Computed values

According to DFT (PBE), MoO6Sr2Zn in Fm-3m has an electron effective mass m* of 1.58 m_0.

At the DFT (PBE) level, AlO3Y in R32 (+2.4% uniaxial strain along [1-100], other dimensions held) shows an electron effective mass m* of 0.48 m_0.

In the lab, In2O3 (Ia-3) shows an electron mass of 0.3 m_e (density-of-states). At the DFT (PBEsol) level, In2O3 in P-3m1 shows an electron effective mass m* of 0.11 m_0.

According to DFT (PBEsol), HfO6Sr2Zr in P4/mmm (at 4 GPa) has an electron effective mass m* of 0.47 m_0.

According to DFT (PBEsol), LaO6Pb2Ta in Fm-3m has an electron effective mass m* of 0.28 m_0.

At the DFT (LDA) level, Ga2O7PSc in Cm shows an electron effective mass m* of 0.46 m_0.

According to PBEsol+D3(BJ), SiGe5N8 in Pm has an electron effective mass m* of 0.27 m_0.

According to PBE+D3(BJ), HLiTe in Pmc2_1 has an electron effective mass m* of 0.46 m_0.

At the DFT (PBE) level, Lu2NbO8Ta in P2 (-0.75% uniaxial strain along [100]) shows an electron effective mass m* of 3.97 m_0.

According to DFT (LDA), ordered Mg0.5Zn0.5Se in R-3m (remark: doubtful: the gap is so narrow that the bands may be inverted) has an electron effective mass m* of 0.21 m_0.

At the DFT (PBEsol) level, a sheet of Hf2ZrS6 (remark: doubtful) shows an electron effective mass m* of 0.42 m_0.

At the r²SCAN+rVV10 level, ordered Ge0.25Sn0.75O in P4mm shows an electron effective mass m* of 0.25 m_0.

At the DFT (PBEsol) level, Al3AsSb2 in Cm shows an electron effective mass m* of 0.10 m_0.

At the DFT (PBEsol) level, Ge2O6ScTa in Fm-3m (at 1.5 GPa) shows an electron effective mass m* of 0.28 m_0.

According to DFT (r2SCAN), HfO8TiZr2 in C222 (-3% uniaxial strain along [100], other dimensions held) has an electron effective mass m* of 0.90 m_0.

According to DFT (r2SCAN), BaPbZr2O6 in Pmm2 (+3% biaxial strain in the (001) plane) (remark: doubtful) has an electron effective mass m* of 0.80 m_0.

As measured, CdS (P63mc) has an electron mass of 0.2 m_e (300 K). According to AM05, wurtzite CdS has an electron effective mass m* of 0.13 m_0.

As measured, O3SrTi (Pm-3m) has an electron mass of 1.5 mₑ (a cyclotron mass, at a low temperature, by quantum oscillations, on electron-doped single crystals). According to DFT (PBE), tausonite (O3SrTi) has an electron effective mass m* of 0.58 m_0.

According to DFT (PBE), ordered Ge1.5Sn1.5N4 in Pm has an electron effective mass m* of 0.15 m_0.

At the DFT (LDA) level, ScGaAlN3 in P3m1 shows an electron effective mass m* of 0.46 m_0.

According to LAK, ordered In0.25Al0.75N in Cm (+3% uniaxial strain along [010], other dimensions held) has an electron effective mass m* of 0.26 m_0.

At the PW91 level, a nanosheet of Bi2GeTe4 (+2% uniaxial strain along a shortest lattice vector, other dimensions held) shows an electron effective mass m* of 0.12 m_0.

At the DFT (PBEsol) level, BiLiTe2 in R3m shows an electron effective mass m* of 0.32 m_0.

At the DFT (PBEsol) level, GePbSSe in Pmn2_1 (+3% shear strain between [001] and [100]) shows an electron effective mass m* of 0.23 m_0.

According to DFT (PBEsol), ordered SnS1.5Se0.5 in Imm2 (+2.4% uniaxial strain along [100]) has an electron effective mass m* of 0.38 m_0.

At the MS2 level, Al2PSb in P3m1 (-1.5% uniaxial strain along [11-20], other dimensions held) shows an electron effective mass m* of 0.19 m_0.

At the DFT (r2SCAN) level, Mg2SeTe3Zn2 in Fmm2 shows an electron effective mass m* of 0.16 m_0.

According to DFT (PBEsol), Hf2O8SnZr in P1 (+2.4% uniaxial strain along [001]) has an electron effective mass m* of 1.37 m_0.

According to DFT (PBE), ZrSiO4 in Cmmm (at 6 GPa) has an electron effective mass m* of 0.59 m_0.

According to PBE+D3(BJ), GeMg2O6Sn in R3 has an electron effective mass m* of 0.31 m_0.

At the DFT (LDA) level, Li8O6Pb in R-3 shows an electron effective mass m* of 0.70 m_0.

At the DFT (r2SCAN) level, BaMgO8Sn2Sr2 in P-3m1 shows an electron effective mass m* of 0.40 m_0.